Calculated properties

We ran MACE-MPA-0 (machine-learned potential) on CuVO3 (Im-3) (-0.8% biaxial strain in the (111) plane) (remark: doubtful: the cells may differ in a second way, such as a distortion that only some of them made, so their differences needn't come from the stated change) and found that its energy difference ΔE with respect to the unstrained lattice is -0.420 meV/atom and its direction-averaged in-plane stress σip (positive for tension) is -1.368 GPa. We ran LDA on monoclinic GeSn8C (Cm, monoclinic) and found that its density of states within about 0.2 eV of the Fermi energy is 0.144 states/eV per atom. When orthorhombic PtCo (Amm2, orthorhombic) is calculated with EAM (force field) (remark: without LO-TO splitting), the maximum zone-center phonon frequency (no LO-TO splitting) is 263 1/cm. We ran HSE12s on cubic HgKBr3 (Pm-3m, cubic) and found that its atomic volume is 34.3 Å³ per atom. When monoclinic C5H4O3 (P21/c, monoclinic) is calculated with vdW-DF2, the calculated band-gap energy is 3.49 eV. We ran r2SCAN on Eu2Rh2Al8SiGe3 (I4mm) (at 4 GPa) and found that its magnetic moment per atom is 0.86 μ_B/atom. When hexagonal stannous telluride (SnTe) (P63/mmc, hexagonal) is calculated with PET-MAD-S 1.6 (machine-learned potential), the ΔE (vs. I4/mmm phase) is 25.46 meV/atom. When LaAgAuGa2 (P4/nmm) is calculated with MACE-MPA-0 (machine-learned potential), the elastic stiffness coefficient c44 is 26.22 GPa, the Hill-averaged Poisson ratio is 0.368, the longitudinal wave velocity of the polycrystalline aggregate is 3.485 km/s, the shear sound speed (polycrystalline) is 1.590 km/s and the Debye temperature from elastic wave velocities is 191.2 K. When trigonal ZrTaSiSn (P3m1, trigonal) is calculated with PET-MAD-S 1.6 (machine-learned potential), the elastic stiffness coefficient c44 is 124.5 GPa, the Hill-averaged Poisson ratio is 0.308, the longitudinal wave velocity of the polycrystalline aggregate is 4.747 km/s, the shear sound speed (polycrystalline) is 2.501 km/s and the Debye temperature from elastic wave velocities is 304.4 K. Experiment gives BiTaO4 (Pnna) a volume of 13.72 Å³/atom (diffraction). When tetragonal bismuth orthotantalate (BiTaO4) (I41/amd, tetragonal) is calculated with r2SCAN, the atomic volume is 15.8 Å³ per atom. When rhombohedral NiV (R-3m, rhombohedral) is calculated with RPA@PBEsol (remark: doubtful: it includes the strain energy of another functional's geometry), the formation energy from the elements is 0.03 eV atom⁻¹. We ran SOGGA on tetragonal Co2Ti (I41/amd, tetragonal) and found that its magnetic moment per atom is 0.06 μ_B/atom. We ran LAK on monoclinic AlGa4Sb5 (Cm, monoclinic) and found that its directional harmonic mean hole mass ⟨1/mh*⟩⁻¹ is 0.100 mₑ. When Ca2SiO4 (phase not stated) is measured, the formation enthalpy is -538.5 kcal/mol (298 K). When K2NiF4-type calcium orthosilicate (I4/mmm, tetragonal) is calculated with PBEsol, the formation energy from the elements is -3.06 eV atom⁻¹. We ran WC on monoclinic Zn2CaS3 (C2/m, monoclinic) and found that its formation energy from the elements is -1.18 eV atom⁻¹. We ran HLE16 on Ba2PbTe3 (P-3m1) (+1% biaxial strain in the (0001) plane) and found that its calculated band-gap energy is 2.40 eV.